DFT results

formula & symmetry & measured & method & static dielectric constant \\
\hline
Y$_3$GeO$_7$ & C222$_1$ & - & r²SCAN and HSE06 & 17.9 \\
Cu$_2$CaO$_2$ & I4$_1$/amd & - & r2SCAN meta-GGA & 22.1 \\
zinc blende AlN & - & AlN (F-43m): static permittivity = 8.07 (film, from the ellipsometric dielectric function) & r2SCAN meta-GGA & 8.0 \\
Ca3MoN4 & Pmn21 & - & r2SCAN meta-GGA & 10.8 \\
3R-MoSe2 & R3m & MoSe2 (2H, P63/mmc): static permittivity = 17.8 (in the basal plane, infrared reflectivity) & r²SCAN and r²SCAN+rVV10 & 13.3 \\
Sr3SiO & Pnma & - & r²SCAN and r²SCAN+rVV10 & 26.9 \\
K$_3$SiF$_7$ & P4/mbm & - & r2SCAN meta-GGA & 7.5 \\
AlIrZrMg & F-43m & - & r2SCAN meta-GGA & 35.5 \\
MoSr$_3$N$_4$ & C2/c & - & r2SCAN meta-GGA & 12.8 \\
ordered ZnSe$_{0.5}$S$_{0.5}$ & R3m & - & r2SCAN meta-GGA & 9.1 \\
HfSr$_2$O$_4$ & P4$_2$/ncm & - & r2SCAN meta-GGA & 20.1 \\
NiMn5O12 & C2/m & - & r²SCAN+U+rVV10 and HSE06 & 13.8 \\
Ba2CePtO6 & Fm-3m & - & r2SCAN meta-GGA & 20.9 \\
FeSi-type OsSi & - & - & r2SCAN meta-GGA & 33.0 \\
Ag3In2GaSe6 & C2 & - & r²SCAN and r²SCAN+rVV10 & 11.0 \\
Cu$_3$Sr$_2$O$_4$Cl$_2$ & I4/mmm & - & PBEsol+U & 10.6 \\
CuTmEuS$_3$ & Cmcm & - & PBEsol+U & 15.9 \\
Ba3Zr2O7 & I4/mmm & - & r2SCAN meta-GGA & 38.1 \\
NiLaB$_3$O$_7$ & Cmme & - & r²SCAN+U and HSE06 & 11.8 \\
Cs$_2$GeS$_4$ & C2/m & - & r²SCAN and r²SCAN+rVV10 & 6.3 \\
Al$_2$Si$_4$O$_{12}$ & P-1 & - & r²SCAN and r²SCAN+rVV10 & 4.7 \\
GaSr$_2$GeN & P2$_1$/m & - & r2SCAN meta-GGA & 21.3 \\
ZrBaGeO$_5$ & C2/c & - & r2SCAN meta-GGA & 19.8 \\
W$_2$ZrO$_8$ & Pmn2$_1$ & - & r2SCAN meta-GGA & 10.2 \\